DFT results

- trigonal SnPtPd (#157), neutral platinum on the tin site (next to 6 Pd and 3 Pt), 27-atom simulation cell: DFT-PBEsol density of states within about 0.4 eV of the Fermi energy 0.447 states/eV per atom
- RbAgI2 (I-4m2), neutral Ag interstitial, 36-atom cell, from the pure elements: DFT-r2SCAN energy of formation 2.09 eV
- tetragonal Ga2AuLa3 (#123): PET-MAD-S 1.6 (machine-learned potential) softest optical mode frequency at q = 0 (negative if unstable) 43.66 cm⁻¹
- monoclinic BiTl2LaSe4 (#10): SOGGA11 volume 30.8 Å3/atom
- alpha-gallium oxide: rVV10 (remark: doubtful: it includes the strain energy of another functional's geometry) ΔH_f -1.94 eV atom⁻¹; vs experimental value: Ga2O3 (monoclinic, C2/m): formation enthalpy -1089.1 kJ/mol, or -2.2576 eV/atom (298 K)
- tetragonal CrRb3O8 (#121): DFT-HSE06 length of lattice vector a 7.005 Å, cell parameter along the c axis 7.954 Å; vs experimental value: a = 6.982 Å (powder X-ray diffraction)
- (110)-oriented delta-lithium aluminate surface, 6.9 Å thin film: DFT-PBEsol EA 2.19 eV
- (001)-oriented tetragonal AlCu2Co2 surface (#139), 14.2 Å thin film: DFT (LDA) surface energy σ 2.14 J m⁻²
- Ga16TaTe15 (P3m1): DFT (LDA) density of states within about 0.4 eV of the Fermi energy 0.201 states/eV per atom
- Zn5S2SeTe2 (R3m), (11-20) surface, 8.1 Å film: HISS+SOC ionization potential (IP) 6.13 eV
- (100)-oriented tetragonal InPt8 surface (#139), 12.6 Å thin film: DFT-r2SCAN work function φ 5.21 eV
- orthorhombic W2NbGe2Si4 (#42), manganese at the niobium position, 1 in every 4 substituted: SevenNet-0 (machine-learned potential) substitution energy E_sub 1.10 eV